Simulation summary

Task: estimate the r2SCAN+D3(BJ) result for Sr₂SI₂ (space group R3̄m, rhombohedral).
Answer: V/N 36.9 A^3/atom

Task: estimate the DFT-PBEsol result for copper aluminium ditelluride (CuAlTe₂) (space group R3m, rhombohedral) (+3% uniaxial strain parallel to [11̄00]).
Answer: lowest optical phonon frequency at Γ (imaginary shown as negative) 37.77 cm^-1

Q: What does PET-MAD-S 1.6 (machine-learned potential) give for Sr₄Se₃Te (space group I4/mmm, tetragonal)?
A: The formation energy is -2.30 eV/atom.

Task: estimate the DFT-PBEsol result for the sodium gold cobalt oxide Na₂AuCoO₄ (space group Cm, monoclinic) (ε_biax = +0.75% in the (100) plane) (remark: doubtful: it relaxed to a cell whose proportions differ from the given one's by over 8%).
Answer: V/N 14.2 A^3/atom

Task: estimate the DFT (r2SCAN) result for HfZn (space group P4/mmm) (on the lattice of TiZn).
Answer: mean nearest-neighbor separation 2.747 angstrom and mean Hf-site bond distance (CN = 12) 2.784 angstrom

Q: What does GFN1-xTB (tight binding) give for the indium gallium aluminum nitride In₂GaAlN₄ (space group P4̄2m, tetragonal) (-3% (001) biaxial strain, out-of-plane dimension fixed)?
A: The energy difference ΔE with respect to the unstrained lattice is 17.39 meV atom⁻¹ and the mean in-plane stress (negative in compression) is -6.782 GPa.

Task: estimate the MACE-MPA-0 (machine-learned potential) result for the silver titanium chromium sulfide Ag₂TiCrS₄ (space group P2/m, monoclinic).
Answer: bulk modulus B 48 GPa

Task: estimate the hybrid DFT (HSE06) result for Sr₃AlIn₂ intermetallic (space group P4/mmm, tetragonal).
Answer: V/N 32.7 A^3/atom

Q: What does r2SCAN+SOC give for ScIrZn₂ intermetallic (space group I4/mmm, tetragonal)?
A: The V/N is 15.1 A^3/atom.

Q: What does rVV10 give for the aluminum gallium telluride AlGaTe₃ (space group P2₁/m, monoclinic)?
A: The calculated band gap is 0.41 eV.

Task: estimate the DFT (r2SCAN) result for LaPdGe2Si (space group I4mm) (+2% biaxial strain in the (100) plane, other dimensions held).
Answer: lowest optical phonon frequency at Γ (imaginary shown as negative) 81.39 cm^-1

Q: What does optPBE-vdW give for Ge₂BiSbSe₆ (space group R3, rhombohedral) (remark: doubtful: the gap is so narrow that the bands may be inverted)?
A: The direction-averaged hole mass m_h (harmonic mean) is 0.264 m₀.

Q: What does DFT (r2SCAN) give for SrCa₃Ag₆Ga₂ intermetallic (space group R3m, rhombohedral)?
A: The electronic DOS in a window of about ±0.4 eV centered on the Fermi energy is 0.462 states/eV per atom.

Task: estimate the PET-OMAD-S (machine-learned potential) result for V₆RuMo intermetallic (space group P4/mmm, tetragonal).
Answer: C44 37.27 GPa, ν (Hill average) 0.380, polycrystalline longitudinal sound velocity 5.931 km/s, transverse sound velocity v_t of the polycrystalline aggregate 2.613 km/s and Debye temperature Θ_D from the average sound velocity 371.9 K

Task: estimate the r2SCAN+D3(BJ) result for beryllium monoxide (BeO) (space group P4₂/mnm, tetragonal) (ε_biax = +3% in the (110) plane).
Answer: V/N 7.4 A^3/atom
When unstrained BeO (P42/mnm) is measured, the volume is 6.97 Å³/atom (diffraction).

Q: What does SevenNet-0 (machine-learned potential) give for Pb₃MgSe₂Te₂ (space group R3m, rhombohedral) (+2% (101̄0) biaxial strain, out-of-plane dimension fixed)?
A: The energy difference ΔE with respect to the unstrained lattice is 7.288 meV atom⁻¹ and the mean in-plane stress (negative in compression) is 1.840 GPa.

Q: What does DFT-PBEsol give for Ga₂SiSe (space group I4̄2d, tetragonal)?
A: The bulk modulus B is 62 GPa.

Q: What does DFT (r2SCAN) give for HfTe (space group Pnma)?
A: The electronic DOS in a window of about ±0.2 eV centered on the Fermi energy is 0.323 states/eV per atom.

Q: What does PET-OMat-S (machine-learned potential) give for AuPbSb (space group F-43m)?
A: The modulus of rigidity (Hill average) is 7.11 GPa, the isotropic Young's modulus in the Voigt–Reuss–Hill (VRH) scheme is 20.46 GPa, the C11 is 82.72 GPa, the C12 is 41.89 GPa, the C44 is 2.85 GPa and the ν (Hill average) is 0.439.

Task: estimate the PET-OMAD-S (machine-learned potential) result for MgZnHg₄S₅Se (space group Cm, monoclinic).
Answer: V/N 24.2 A^3/atom

Q: What does DFT-PBEsol give for Ga6BAs7 (space group R3m) (on the lattice of Al6BAs7) (remark: without LO-TO splitting)?
A: The highest phonon wavenumber at q = 0 (without LO–TO splitting) is 606 cm^-1.

Task: estimate the vdW-DF-cx result for Ba₂Mn₂Ni₂SbAs₃ (space group C2, monoclinic) (remark: doubtful: it includes the strain energy of another functional's geometry).
Answer: formation energy -0.59 eV/atom

Task: estimate the DFT (r2SCAN) result for CaPdAl₆ intermetallic (space group P4/mmm, tetragonal) (-2.4% (001) biaxial strain, out-of-plane dimension fixed) (remark: without LO-TO splitting).
Answer: highest phonon wavenumber at q = 0 (without LO–TO splitting) 429 cm^-1

Task: estimate the hybrid DFT (HSE06) result for Ac2Lu2TeS5 (space group Amm2).
Answer: AcLuS₃–AcLuTe₃ mixing energy (Cmcm endmembers as reference) 61.45 meV atom⁻¹

Q: What does r2SCAN+rVV10 give for SnGe₃Se₃Te (space group Pm, monoclinic) (ε_biax = -2.4% in the (001) plane)?
A: The energy difference ΔE with respect to the unstrained lattice is 8.143 meV atom⁻¹ and the mean in-plane stress (negative in compression) is -2.172 GPa.

Q: What does DFT-PBEsol give for BaHfBi2O8 (space group C2/m) (remark: doubtful)?
A: The direction-averaged hole mass m_h (harmonic mean) is 4.594 m₀.

Task: estimate the DFT (LDA) result for the magnesium tin sulfide Mg₂SnS₃ (space group P3̄m1, trigonal).
Answer: C13 54.63 GPa, C33 134.3 GPa, C44 51.75 GPa, ν (Hill average) 0.268, polycrystalline longitudinal sound velocity 5.890 km/s and transverse sound velocity v_t of the polycrystalline aggregate 3.317 km/s

Q: What does SOGGA give for the hafnium tantalum silicide HfTaSi (space group P4/nmm, tetragonal)?
A: The V/N is 17.3 A^3/atom.

Q: What does DFT (r2SCAN) give for BaSrSc2Se6 (space group Cm) (on the lattice of BaSrSc2Te6)?
A: The lowest optical phonon frequency at Γ (imaginary shown as negative) is -61.37 cm^-1, the average high-frequency dielectric constant is 4.963 and the direction-averaged n(0) is 2.228.

Task: estimate the SCAN result for HfIr intermetallic (space group P4/mmm, tetragonal).
Answer: V/N 16.7 A^3/atom

Q: What does WC give for Pd3Zn (space group I4/mmm)?
A: The calculated band gap is 0.00 eV.

Q: What does PET-OMat-S (machine-learned potential) give for TiRuNiAl intermetallic (space group F4̄3m, cubic) (remark: without LO-TO splitting)?
A: The highest phonon wavenumber at q = 0 (without LO–TO splitting) is 314 cm^-1.